First-principles data

1. Sr3CaF8 (Pm-3m): DD-PBE0 theoretical band gap 12.2 eV
2. RbBiSTe (R3m), on the lattice of CsBiSTe: GW (G0W0 from r²SCAN) theoretical band gap 2.2 eV
3. Rb2SrSnS4 (I-42m), on the lattice of K2SrSnS4: GW (G0W0 from LDA) theoretical band gap 3.8 eV
4. InGa6As5Sb2 (Imm2), at 1.5 GPa: BLYP theoretical band gap 0.0 eV
5. wurtzite zinc telluride (P6_3mc): r²SCAN+D3(BJ) theoretical band gap 1.9 eV [measured: ZnTe (P63mc): band gap 2.3 eV (nanostructure, micro-photoluminescence of single nanowires at room temperature)]
6. Fr2LuAgBr6 (Fm-3m), -1.5% uniaxial strain along [110]: r²SCAN+D3(BJ)-ATM theoretical band gap 3.6 eV
7. B2 rhodium aluminide (Pm-3m), +2% uniaxial strain along [110]: HSE06 theoretical band gap 0.0 eV
8. Zn2In3 (P-3m1): HSE06 theoretical band gap 0.0 eV
9. dilithium peroxide (LiO) (P-62m): HSE06 theoretical band gap 4.0 eV [measured: LiO (P63/mmc): optical gap 3.0 eV (powder, 295 K, UV/Vis diffuse reflectance)]
10. PdAl2 (P-62m): r2SCAN theoretical band gap 0.0 eV
11. ZnInAsTe (R3m): BLYP+D3 theoretical band gap 0.2 eV
12. copper(I) dicyanamide (CuC2N3) (Cmcm): DSH theoretical band gap 5.4 eV
13. BaCaMgTe3 (Cmcm), -3% biaxial strain in the (100) plane: HSEsol theoretical band gap 2.0 eV
14. InAlPAs (P3m1), at 2 GPa: HSE06 theoretical band gap 2.2 eV
15. Ba2ZrTiO6 (Fm-3m), +1.5% uniaxial strain along [111]: HSE06 theoretical band gap 3.8 eV [measured: unstrained Ba2ZrTiO6 (alloy, Pm-3m): band gap 3.3 eV (diffuse reflectance)]
16. Pb3SrNb2O9 (P-3m1), on the lattice of Ba3SrNb2O9: r²SCAN+rVV10 theoretical band gap 2.9 eV